Computed values

BLYP gives cubic ordered Al0.75In0.25As (space group P-43m, cubic) (at 1.5 GPa) (remark: doubtful) an average high-frequency dielectric constant of 10.89 and an isotropically averaged refractive index n(λ → ∞) of 3.301.
hybrid DFT (HSE06) gives monoclinic In2Sc3P2N3 (space group C2/m, monoclinic) a density of states within about 0.4 eV of the Fermi energy of 0.135 states/eV per atom.
DFT (r2SCAN) predicts that Nb4Al3 (space group P6/mmm) has a density of states within about 0.2 eV of the Fermi energy of 0.847 states/eV per atom.
Experimentally, unstrained GdScO3 (Pnma) has a volume of 12.47 Å³/atom (diffraction). DFT-PBEsol predicts that orthorhombic GdScO3 (-1% uniaxial strain along [001]) has a mean atomic volume of 12.3 Å³ per atom.
hybrid DFT (HSE06) predicts that cubic ScAg5 (space group F-43m, cubic) has a ΔE_f of -0.04 eV/atom.
vdW-DF-cx+SOC predicts that TiMoS3Se (space group Cm) (on the lattice of TiZrS3Se) has a net magnetization of 0.28 Bohr magnetons per atom.
Measurements on unstrained Ba (Im-3m) find a volume of 62.50 Å³/atom (5 K, diffraction). DFT-PBEsol gives bcc Ba (+1.5% biaxial strain in the (001) plane) a mean atomic volume of 58.8 Å³ per atom.
DFT-PBEsol gives cubic TiMo2 (space group Fd-3m, cubic) a mean atomic volume of 16.4 Å³ per atom.
DFT-PBEsol gives tetragonal ordered K2S0.5Se0.5 (space group P4/mmm, tetragonal) (remark: without LO-TO splitting) a maximum zone-center phonon frequency (no LO-TO splitting) of 167 cm⁻¹.
DFT (r2SCAN) predicts that Rb2Cd2F4BrCl (space group I4mm) (at 0.5 GPa) has a static dielectric constant ε_0 of 5.0.
hybrid DFT (HSE06) predicts that tetragonal ZnPdAu6 (space group I4/mmm, tetragonal) has a ΔE_f of -0.16 eV/atom.
vdW-DF-C09 predicts that Zr3TaSi4Te4 (space group I4mm) has a density of states within about 0.4 eV of the Fermi energy of 0.299 states/eV per atom.
PET-MAD-S 1.6+D3(BJ) (machine-learned potential) gives BaZnOTe (space group Cmcm) a modulus of rigidity (Hill average) of 32.04 GPa, a polycrystalline Young's modulus (Hill) of 79.26 GPa, a Poisson's ratio (Hill) of 0.237, a polycrystalline longitudinal sound velocity of 3.845 km/s, a speed of sound (shear waves, polycrystal) of 2.258 km/s and a Debye characteristic temperature from elastic data of 262.5 K.
HSE12 gives orthorhombic ordered Hf0.5Ti0.5WO4 (space group Imm2, orthorhombic) (on the lattice of HfZr2TiO8) a largest atomic spin magnetic moment of 0.864 μB.
hybrid DFT (HSE06) predicts that monoclinic PdSeO4 (space group C2/c, monoclinic) (+2.4% uniaxial strain along [100]) has a computed E_g of 3.34 eV.
As measured, MgTiO3 (R-3) has a bulk modulus of 161 GPa (single crystal, high-pressure single-crystal X-ray diffraction). HISS gives LiNbO3-type MgTiO3 (space group R3c) a bulk modulus of 192 GPa.